Q: What does HSE give for La2O4Zn (space group I4/mmm, #139)?
A: The electron effective mass is 0.35 m_e.

Q: What does HSE give for NbZn (space group P21/m)?
A: The calculated energy band gap is 0.00 eV.

Q: What does PET-OMat-S (machine-learned potential) give for CGeSi8 (space group R3m, #160)?
A: The stiffness matrix element C44 is 54.72 GPa, the Hill-averaged Poisson ratio is 0.239, the hardness (Vickers, empirical estimate) is 8.575 GPa, the longitudinal wave speed c_L in a polycrystal is 7.754 km s⁻¹, the transverse wave speed c_T in a polycrystalline solid is 4.538 km s⁻¹ and the Debye characteristic temperature from elastic data is 565.2 K.

Task: estimate the PET-OMat-S (machine-learned potential) result for wurtzite MgTe (+3% shear strain between [11-20] and [0001]).
Answer: E_strain 1.024 meV per atom and shearing stress 0.319 GPa

Q: What does PBEsol on HSE06 bands + spin-orbit coupling give for CGeSi2 (space group I-42d, #122) (-0.75% biaxial strain in the (001) plane)?
A: The electron mobility (directional average, 300 K) is 2067 cm² V⁻¹ s⁻¹, the 300 K electron mobility averaged within the strain plane is 2912 cm² V⁻¹ s⁻¹, the μ_e,⊥(300 K) along the strain-plane normal is 376.6 cm² V⁻¹ s⁻¹, the directionally averaged hole mobility at 300 K is 60.30 cm² V⁻¹ s⁻¹, the mean in-plane hole mobility at 300 K (plane of strain) is 60.24 cm² V⁻¹ s⁻¹ and the hole mobility μ_h normal to the plane of strain at 300 K is 60.42 cm² V⁻¹ s⁻¹.

Task: estimate the HISS result for InLuSc (space group P4/nmm, #129) (on the lattice of LaScIn).
Answer: calculated energy band gap 0.00 eV

Q: What does PET-OMAD-S (machine-learned potential) give for ordered Ge0.375Si0.625 (space group R3m, #160) (-0.8% uniaxial strain along [0001]) (remark: without LO-TO splitting)?
A: The highest-frequency Γ mode without LO–TO splitting is 485 cm^-1.

Task: estimate the r²SCAN result for NaAlPH (space group P63mc) (at 5 GPa).
Answer: average volume per atom 15.6 Å³/atom

Task: estimate the HSE result for KGeP (space group P63mc).
Answer: calculated direct band gap 1.571 eV

Q: What does GGA-PBEsol give for chalcopyrite ZnSiAs2 (space group I-42d)?
A: The average volume per atom is 21.3 Å³/atom.

Task: estimate the B3LYP result for MgNaO2Rb (space group C2/c, #15) (+1.5% biaxial strain in the (001) plane).
Answer: calculated energy band gap 4.40 eV

Q: What does r²SCAN give for Y5Ta2O12 (space group C2/m)?
A: The average volume per atom is 13.4 Å³/atom.

Q: What does GGA-PBEsol give for Ra3SrO4 (space group Cmmm)?
A: The incompressibility is 73 GPa.

Q: What does PET-OMat-S (machine-learned potential) give for C54-Si2Ti (-1.6% biaxial strain in the (100) plane)?
A: The average volume per atom is 13.8 Å³/atom.
When unstrained Si2Ti (Fddd) is measured, the volume is 14.14 Å³/atom (diffraction).

Task: estimate the r²SCAN result for In4GaBP6 (space group C222).
Answer: E_form -0.26 eV/atom

Q: What does GGA-PBEsol give for LaYSeP (space group R3m)?
A: The lowest optical phonon frequency at Γ (imaginary shown as negative) is 121.2 cm^-1, the phonon contribution to the basal-plane electrical resistivity at 300 K is 16.70 micro-ohm cm, the phonon-limited electrical resistivity ρ_c at 300 K is 20.22 micro-ohm cm, the EPC constant λ is 0.252 and the electronic mean free path at T = 300 K is 10.62 nm.

Q: What does TM give for Cu2ZnSnSe3Te (space group Cm) (remark: doubtful: it includes the strain energy of another functional's geometry)?
A: The E_form is -0.25 eV/atom.

Q: What does r²SCAN give for chalcopyrite ZnGeAs2 (space group I-42d) (+3.6% biaxial strain in the (110) plane) (remark: without LO-TO splitting)?
A: The highest-frequency Γ mode without LO–TO splitting is 261 cm^-1.
Experimentally, unstrained ZnGeAs2 (I-42d) has a highest zone-centre phonon of 276 cm⁻¹ (room-temperature micro-Raman).

Q: What does HSE12s give for ScGe2 (space group Cmcm) (-1% biaxial strain in the (001) plane)?
A: The calculated energy band gap is 0.00 eV.
As measured, unstrained ScGe2 (Cmcm) has a band gap of 0 eV (a metal, no gap).

Task: estimate the r²SCAN result for BeS4Zn3 (space group P-43m, #215).
Answer: hole conductivity effective mass (directional harmonic mean) 0.478 m_e and maximum phonon frequency at Γ (simulation cell) 489.9 cm^-1

Task: estimate the HSE result for RbLi2ScAs2 (space group P-3m1).
Answer: ρ 3.629 g/cm³, mean nearest-neighbour distance 2.730 angstrom, lattice constant a 4.273 angstrom, c lattice constant 8.510 angstrom and average nearest-neighbor distance at the 3-coordinate As site 2.470 angstrom

Task: estimate the GGA-PBEsol result for Ba2CaS3 (space group Immm, #71).
Answer: average volume per atom 28.7 Å³/atom

Q: What does GGA-PBEsol give for Br4I2Rb2Te (space group C2/m, #12)?
A: The hole conductivity effective mass (directional harmonic mean) is 1.013 m_e.

Task: estimate the SCAN+rVV10 result for La3Ga2 (space group I4/mmm) (+1.5% biaxial strain in the (001) plane).
Answer: electronic density of states near the Fermi level (within about 0.2 eV) 1.102 states/eV per atom, E_strain 1.942 meV per atom and average of the two in-plane principal stresses (tension taken as positive) 0.593 GPa